Formula, Space group, Method, Result, measured
monoclinic strontium lead bromide (SrPbBr4), P2_1, r2SCAN+rVV10, computed min. direct gap 4.02 eV, -
triclinic barium lead vanadium oxide (Ba3Pb3V4O16), P1, r2SCAN, computed min. direct gap 3.46 eV, -
trigonal TlAgTeCl6, P312, HSE06, computed min. direct gap 3.23 eV, -
RhTeCl, R3m, r2SCAN+rVV10, computed min. direct gap 1.64 eV, "RhTeCl (Cm): band gap = 0.7 eV (295 K, transmission EELS onset)"
tetragonal MgIn2Po4, I-42m, HSE06, computed min. direct gap 0.50 eV, -
triclinic NiVO(OH)4·H2O, P1, PBEsol, computed min. direct gap 0.39 eV, -
monoclinic cesium cobalt oxide (CsCoO2), C2/c, r2SCAN, computed min. direct gap 0.63 eV, -
rhombohedral cesium tantalum chloride (CsTaCl6), R-3, r2SCAN+rVV10, computed min. direct gap 3.19 eV, -
tetragonal chromium oxide (CrO), P4_2/mmc, HSE06, computed min. direct gap 2.81 eV; mass density 4.82 g/cm³, -
orthorhombic barium calcium technetium oxide (BaCaTc2O6), Cmcm, r2SCAN, computed min. direct gap 1.20 eV, -
trigonal BiTeI, P3m1, HSE06, computed min. direct gap 1.63 eV, BiTeI (P-3m1): band gap = 0.38 eV
rhombohedral lanthanum bismuth telluride (LaBiTe3), R3m, HSE06, computed min. direct gap 1.36 eV, -